First-principles data

PBEsol run on SnGeSi7C3 (Cm, no. 8) finished: mean density of states in a window of roughly ±0.4 eV centred on EF = 0.200 states/eV per atom
optB88-vdW run on CrCu5 (C2/m, no. 12) finished: mean density of states in a window of roughly ±0.4 eV centred on EF = 0.457 states/eV per atom, largest atomic spin magnetic moment = 3.199 μ_B
TM run on Mn3Si2Te6 (P-31c) (remark: not the ground state) finished: mean density of states in a window of roughly ±0.4 eV centred on EF = 0.439 states/eV per atom, spin polarisation in the vicinity of the Fermi level = -3.22 %, largest atomic spin magnetic moment = 4.088 μ_B; vs measured: ordered moment 4.55 μB (for Mn, neutron diffraction)
HSE06 run on IrGe4 (P3121), +2% uniaxial strain along [11-20] finished: mean density of states in a window of roughly ±0.4 eV centred on EF = 0.158 states/eV per atom, E_strain = 3.261 meV per atom, uniaxial stress (tension positive) = 3.109 GPa
PBEsol run on Ca3Cu2O4Cl2 (I4/mmm, no. 139), under biaxial strain of -1% in the (100) plane finished: mean density of states in a window of roughly ±0.4 eV centred on EF = 0.147 states/eV per atom, E_strain = 1.406 meV per atom, avg. in-plane stress (+ = tension) = -1.440 GPa
PBEsol run on YZr4O10 (I4/m, no. 87), shear strain of +4.5% between the [110] and [001] directions finished: mean density of states in a window of roughly ±0.4 eV centred on EF = 0.512 states/eV per atom, E_strain = 4.608 meV per atom, σ_shear = 2.922 GPa
r2SCAN run on V4Co4Zn3Cu (I4mm, no. 107) finished: mean density of states in a window of roughly ±0.4 eV centred on EF = 0.546 states/eV per atom
r2SCAN+SOC run on MgAgZn2Se4 (P1) finished: mean density of states in a window of roughly ±0.4 eV centred on EF = 0.417 states/eV per atom